Task: estimate the r²SCAN result for Y4HfZrN6 in C2/m (-1.2% biaxial strain in the (001) plane).
Answer: V/N 13.3 Å³/atom

Q: What does HISS+SOC give for Ta2VB2 in P4/mbm, tetragonal?
A: The V/N is 11.5 Å³/atom.

Q: What does MACE-MPA-0 (machine-learned potential) give for FeCd2Ag in P4/mmm (+1% biaxial strain in the (001) plane)?
A: The V/N is 18.0 Å³/atom.

Q: What does PBEsol give for CSi5 in P3m1, trigonal?
A: The V/N is 16.6 Å³/atom.

Q: What does HSE06 give for Cd2MgSSe2 in Cmc2_1, orthorhombic?
A: The V/N is 26.8 Å³/atom.

Task: estimate the MACE-MPA-0 (machine-learned potential) result for CaSb2SnO6 in R3.
Answer: V/N 16.9 Å³/atom

Task: estimate the LDA result for BaLi2Se2 in P-3m1, trigonal.
Answer: V/N 23.9 Å³/atom

Task: estimate the AM05 result for PtPdPb4 in P4/mmm.
Answer: V/N 24.9 Å³/atom

Task: estimate the HSE06 result for Ir3Fe in P4/mmm, tetragonal (+3.6% (110) biaxial strain).
Answer: V/N 14.5 Å³/atom

Q: What does PET-OMat-S (machine-learned potential) give for Al2B4N3P3 in C222 (+1.5% uniaxial strain along [100])?
A: The V/N is 10.4 Å³/atom.

Q: What does LDA give for TaWS2Se2 in P-6m2, hexagonal?
A: The V/N is 19.0 Å³/atom.

Q: What does r²SCAN give for Hg3CdTe4 in R3m, rhombohedral?
A: The V/N is 35.4 Å³/atom.

Q: What does LDA give for Cd3MgS4 in P-43m, cubic?
A: The V/N is 23.3 Å³/atom.

Q: What does PBEsol give for Zn3MgCd2S6 in P1, triclinic?
A: The V/N is 21.4 Å³/atom.

Q: What does r²SCAN+D3(BJ)-ATM give for PtHf2S5Se in P3m1, trigonal (-1% [1-100] uniaxial strain)?
A: The V/N is 21.6 Å³/atom.

Task: estimate the LDA result for Al4AsSb3 in P3m1, trigonal.
Answer: V/N 26.9 Å³/atom

Q: What does r²SCAN give for TaGaO4 in Cmmm, orthorhombic (+1% [100] uniaxial strain)?
A: The V/N is 11.0 Å³/atom.

Task: estimate the r²SCAN result for Al3AgNi2 in Cmmm, orthorhombic.
Answer: V/N 13.1 Å³/atom

Q: What does PBEsol give for Al2Ag2La in I4/mmm, tetragonal (P = 1.5 GPa)?
A: The V/N is 20.5 Å³/atom.

Task: estimate the r²SCAN result for Ca4PBiBr2 in P2/m, monoclinic.
Answer: V/N 30.1 Å³/atom

Q: What does HSE06 give for AlPtMo3Ti3 in R3, rhombohedral?
A: The V/N is 15.4 Å³/atom.

Q: What does PET-OMat-S (machine-learned potential) give for InGaTe2 in Cm?
A: The V/N is 32.9 Å³/atom.

As measured, unstrained ZnSe (F-43m) has a volume of 22.76 Å³/atom (diffraction).
Task: estimate the PET-OMAD-S (machine-learned potential) result for ZnSe in P3m1 (+3% biaxial strain in the (0001) plane).
Answer: V/N 23.3 Å³/atom

Measurements on W2B (I4/mcm) find a volume of 12.26 Å³/atom (diffraction).
Task: estimate the PET-OMAD-S (machine-learned potential) result for W2B in I4/mcm, tetragonal.
Answer: V/N 12.2 Å³/atom